Calculated properties

Au2HgS3SiTe [No. 8] | r2SCAN+D3(BJ)-ATM (remark: doubtful: it relaxed to a cell whose proportions differ from the given one's by over 8%) | calculated energy gap: 0.32 eV
aluminum nitride | MEAM (force field) | cell volume per atom: 10.4 Å^3/atom; vs experimental value: volume 10.43 Å³/atom (diffraction)
CuIr2Nb [No. 123] | PET-OMat-S (machine-learned potential) | cell volume per atom: 14.7 Å^3/atom
HgNScZr2 [No. 123] | DFT (r2SCAN) | density of states within about 0.2 eV of the Fermi energy: 0.554 states/eV per atom